Calculated properties

Calculations on ordered InAs0.5Sb0.5 (110) (space group Pmc21) (thickness t = 11.6 Å) with hybrid DFT (HSE06) yield a calculated band gap of 1.10 eV. Experiment gives InAs0.5Sb0.5 (alloy, zinc blende, F-43m) a band gap of 0.11 eV (film, 5 K, magneto-infrared transmission).

With r²SCAN+rVV10, we obtain for a freestanding sheet of PtSSe (space group R-3m) (thickness 1 layer) a calculated smallest direct gap of 1.919 eV.